Simulation summary

| compound | symmetry | system | measured | functional | remark | result |
|---|---|---|---|---|---|---|
| EuGa4 | I4/mmm | - | - | LDA (VWN) | doubtful | density of states within about 0.2 eV of the Fermi level 0.360 states/eV per atom; spin polarisation near the Fermi level 37.26 % |
| Fe2SnGe | P-6m2 | - | - | PBE | - | magnetic moment 0.76 μB/atom |
| NiAs-type CoSb | - | - | volume 16.79 Å³/atom (diffraction) | PET-OMat-S (machine-learned potential) | - | volume 16.9 Å³/atom |
| Zr2NTe | Pmm2, No. 25 | biaxially strained by +1.5% in the (100) plane | - | PBE | - | volume 18.9 Å³/atom |
| ZrC | Fm-3m, No. 225 | using the TiC cell parameters | - | PBE | - | density of states within about 0.2 eV of the Fermi level 0.125 states/eV per atom |
| HfWO5 | I4mm, No. 107 | - | - | LDA | doubtful | hole mass (harmonic mean over directions) 1.569 m_e |
| Ga4TeSeS2 | P3m1, No. 156 | biaxially strained by -1.6% in the (0001) plane | - | LDA | - | volume 23.2 Å³/atom |
| ordered In0.5Ga0.5Se | R3m, No. 160 | - | - | HSE06@PBE | - | calculated band gap 0.78 eV |
| VAsO5 | P-1 | - | - | PBE+D3(BJ) | - | lattice constant a 5.909 Å; lattice constant b 6.342 Å; lattice constant c 6.579 Å; density 3.250 g/cm³; mean distance to the nearest neighbour 1.677 Å; shortest distance from V to its first shell of neighbours 1.563 Å |
| MgZnO2 | Pmc21 | +3% uniaxial strain along [100], other dimensions held | - | r2SCAN+D3(BJ)-ATM | - | mean electronic relative permittivity 3.424; long-wavelength refractive index (mean over directions) 1.850 |
| Zr2Ti2VN5 | R-3m, No. 166 | - | - | r2SCAN+rVV10 | - | density of states within about 0.2 eV of the Fermi level 0.458 states/eV per atom |
| WTaS2Se2 | P-6m2, No. 187 | +2.25% [11-20]/[0001] shear strain | - | optB88-vdW | - | density of states within about 0.2 eV of the Fermi level 0.437 states/eV per atom; energy relative to the unstrained cell 0.328 meV/atom; shear stress 0.231 GPa |
| Pb2SbNbO6 | Amm2, No. 38 | biaxially strained by +2% in the (010) plane | - | MACE-MPA-0 (machine-learned potential) | - | volume 20.4 Å³/atom |
| cubic ZrN | - | 10 GPa | ZrN (Fm-3m) at ambient pressure: band gap 0 eV (a metal, no gap) | PBEsol | - | calculated band gap 0.00 eV |
| ZrTi3Si3Ge | Pm, No. 6 | biaxially strained by +2.4% in the (001) plane | - | r2SCAN | - | volume 16.3 Å³/atom |
| TiWO5 | Pmn21, No. 31 | - | - | r2SCAN | - | volume 13.2 Å³/atom |
| InGa6Sb7 | R3m, No. 160 | -1% uniaxial deformation along [11-20] | - | r2SCAN | - | energy relative to the unstrained cell 0.788 meV/atom; uniaxial stress, positive in tension -0.834 GPa |
| post-perovskite Ga2O3 | - | - | - | PBEsol | - | energy relative to the R-3c structure 246.1 meV/atom |
| Mg3Hg2ZnTe6 | P3m1, No. 156 | - | - | PBE | - | formation energy -0.55 eV/atom |
| Zr3GeO8 | I-42m | +2.4% biaxial strain in the (001) plane | - | PBEsol | doubtful | energy relative to the unstrained cell 17.99 meV/atom |
| MnFePtNi | P4mm, No. 99 | - | - | PBE | not the ground state | lattice constant a 3.097 Å; lattice constant c 5.581 Å; density 11.31 g/cm³; mean distance to the nearest neighbour 2.560 Å |
| MgCd2Te3 | P3m1 | - | - | PBEsol | - | elastic constant C33 63.50 GPa; elastic constant C44 11.44 GPa; Poisson's ratio (Hill average) 0.350; longitudinal speed of sound in a polycrystal 3.339 km/s; transverse speed of sound in a polycrystal 1.604 km/s; elastic Debye temperature 165.8 K |
| PrFe9Si4 | I4/mcm, No. 140 | - | - | PBE | - | lattice constant a 7.830 Å; lattice constant c 11.52 Å |
| BiRuO3 | R3c | +0.5% biaxial strain in the (0001) plane | - | MACE-MPA-0 (machine-learned potential) | - | energy relative to the unstrained cell 0.437 meV/atom; mean in-plane stress, positive in tension 1.116 GPa |
| PtCoAl2 | Fm-3m, No. 225 | - | - | LDA | - | largest spin moment on one atom 0.599 μB |
| Yb2RbTlS2Se2 | R3m, No. 160 | biaxially strained by -2.4% in the (0001) plane | - | PET-OMat-S (machine-learned potential) | - | energy relative to the unstrained cell 9.086 meV/atom; mean in-plane stress, positive in tension -2.226 GPa |
| MnP-type VAs | - | biaxially strained by +3% in the (010) plane | - | MACE-MPA-0 (machine-learned potential) | - | volume 15.8 Å³/atom |
| alpha-Si3N4 | P31c | -1.5% biaxial strain in the (0001) plane | - | PBEsol | - | strain normal to the (0001) plane 0.911 % |
| ordered Zr0.5Ti0.5N | R-3m, No. 166 | - | - | LDA | doubtful: it includes the strain energy of another functional's geometry | formation energy -2.14 eV/atom |
| cubic Hf3N4 | - | - | band gap 1.8 eV (at an unstated temperature, by x-ray absorption and emission) | HSE06@PBE | - | calculated band gap 2.10 eV |
| ordered Hf0.5Zr0.5O2 | Cmmm, No. 65 | 4 GPa | - | PBEsol | without LO-TO splitting | highest zone-center phonon 805 cm-1 |
| CrOBr | - | sheet, +3% biaxial strain in its plane | - | r2SCAN | - | largest spin moment on one atom 2.918 μB |